MgGeO3 in R32 by evGW@r2SCAN → calculated E_gap 6.45 eV [measured: MgGeO3 (Pbca): optical gap = 5.68 eV (polycrystal, 295 K, diffuse reflectance)]
ordered Hg0.5Zn0.5S in Pna21 by r2SCAN+rVV10 → calculated lowest direct band-gap energy E_dir 1.067 eV
AcSCl in F-43m, -1% biaxial strain in the (111) plane by BEEF-vdW (remark: without LO-TO splitting) → highest-frequency Γ mode without LO–TO splitting 217 cm-1
NbWO4 in P2/m by HSE → density of states N(E) averaged over approximately EF ± 0.2 eV 0.327 states/eV per atom
SnB2TiO6 in R-3, -0.8% biaxial strain in the (11-20) plane by r²SCAN → volume per atom 11.0 Å³/atom
B2NP in P-4m2, +1% biaxial strain in the (001) plane by PET-OMat-S (machine-learned potential) → strain energy per atom 2.665 meV atom⁻¹, average in-plane normal stress (+ tensile, − compressive) 4.867 GPa
tantalum niobium silicide TaNb2Si2 in P4/mbm by MS1 → volume per atom 15.7 Å³/atom
potassium calcium cadmium phosphide K2CaCdP2 in P-4m2 by SCAN+rVV10 → volume per atom 27.2 Å³/atom